Calculations on Sb$_3$Se$_2$ [#166] (under biaxial strain of -3.6% in the (0001) plane) with r2SCAN meta-GGA (remark: doubtful) yield an elastic strain energy of 16.83 meV per atom. Calculations on the Ag-Au-Sn compound Ag$_3$Au$_2$Sn [#5] with MACE-MPA-0 (machine-learned potential) yield a compression modulus of 80 GPa. Calculations on Cu$_2$HgSiSeTe$_3$ [#8] ([100] axis strained uniaxially by -2.4%) with AM05 (remark: doubtful: the gap is so narrow that the bands may be crossed or inverted) yield a calculated lowest direct band-gap energy E$_{dir}$ of 0.108 eV. With HSE06 hybrid DFT, we obtain for magnetite (Fe3O4) [Fd-3m] (+3% uniaxial strain along [001]) a net magnetic moment μ of 2.0 μB per atom. In experiments on unstrained Fe3O4 (Fd-3m), the saturation moment per atom is 0.586 μB (approximate). Calculations on the V-Pb compound V$_2$Pb [#139] with PET-OMat-S (machine-learned potential) yield a formation energy from the elements of 0.3 eV atom⁻¹. Calculations on YInO$_2$S [#99] with LAK yield a conduction-band effective mass of 0.28 m_0. With optB88-vdW, we obtain for LuB2C2 [P4/mbm] an electronic DOS in a window of about ±0.2 eV centered on the Fermi energy of 0.163 states/eV per atom. With HSE06 hybrid DFT, we obtain for InGa$_6$P$_7$ (indium gallium phosphide) [#160] (under biaxial strain of -1% in the (0001) plane) a calculated bandgap of 1.9 eV. Calculations on Ca2AuN [R-3m] with MACE-MPA-0 (machine-learned potential) (remark: without LO-TO splitting) yield a highest-frequency Γ mode without LO–TO splitting of 366 cm^-1. Calculations on Na$_2$CdTiO$_4$ (sodium cadmium titanium oxide) [#82] with r2SCAN meta-GGA yield a hole conductivity effective mass (directional harmonic mean) of 2.892 m_0. Calculations on hcp cadmium [#194] ([11$\bar{2}$0] axis strained uniaxially by -1.5%) with r2SCAN meta-GGA yield an electronic DOS in a window of about ±0.2 eV centered on the Fermi energy of 0.259 states/eV per atom, an isotropically averaged Drude plasma energy of 7.867 eV and a ρ × λ (directional average) of 12.62 10⁻¹⁶ Ω m². With MS-PBEl, we obtain for GaAlSe$_3$ (gallium aluminum selenide) [#161] a formation energy from the elements of -0.6 eV atom⁻¹. Calculations on Cu$_2$Zn$_4$AlSi (copper zinc aluminum silicide) [#187] (lattice fixed to that of Pt$_2$Zn$_4$AlSi) with DFT (PBEsol) yield an electronic DOS in a window of about ±0.2 eV centered on the Fermi energy of 0.307 states/eV per atom. Calculations on TiMo [I4/mmm] with HSE06 hybrid DFT yield a calculated bandgap of 0.0 eV. Calculations on Ru2PtCu2Al3 [Cmm2] with HSE06 hybrid DFT yield an atomic volume of 14 Å³ per atom. With DFT (PBEsol), we obtain for NiAl (nickel monoaluminide) [#198] an atomic volume of 12 Å³ per atom. Measurements on NiAl (Pm-3m) find a volume of 11.96 Å³/atom (diffraction). Calculations on the Mg-Rh-Ni compound Mg$_4$RhNi [#97] with DFT (PBEsol) yield a product of resistivity and electron mean free path along the c direction of 17.08 10⁻¹⁶ Ω m², a Hill-averaged Poisson ratio of 0.296, a polycrystalline P-wave velocity of 5.199 km s⁻¹, a polycrystalline transverse sound velocity of 2.801 km s⁻¹ and a Debye temperature (elastic) of 358.6 K. With vdW-DF-cx, we obtain for the Lu-Ti-Ga compound LuTi$_2$Ga$_4$ [#139] ([001] axis strained uniaxially by +2.4%) an electronic DOS in a window of about ±0.2 eV centered on the Fermi energy of 0.848 states/eV per atom. With r2SCAN meta-GGA, we obtain for hexagonal CsKPdGe2 [P-6m2] (under biaxial strain of +2% in the (10-10) plane) an elastic strain energy of 7.957 meV per atom and a mean biaxial stress (tension positive) of 1.438 GPa. With HSE06 hybrid DFT, we obtain for the Ni-Cu-In compound NiCuIn$_4$ [#123] (P = 3 GPa) an electronic DOS in a window of about ±0.2 eV centered on the Fermi energy of 0.285 states/eV per atom. Calculations on LaPdP (lanthanum palladium phosphide) [#194] with WC (remark: without LO-TO splitting) yield a highest-frequency Γ mode without LO–TO splitting of 290 cm^-1. With r2SCAN meta-GGA, we obtain for InScGe$_2$O$_7$ [#5] a formation energy from the elements of -2.3 eV atom⁻¹. Calculations on Sc6InN7 [I4/mmm] with r2SCAN meta-GGA yield an atomic volume of 12 Å³ per atom. Calculations on anti-NiAs-type niobium nitride ([0001] axis strained uniaxially by +0.8%) with HSE12 yield a wavenumber of the lowest-lying optical phonon at the Brillouin zone centre (negative if imaginary) of 179.6 cm^-1.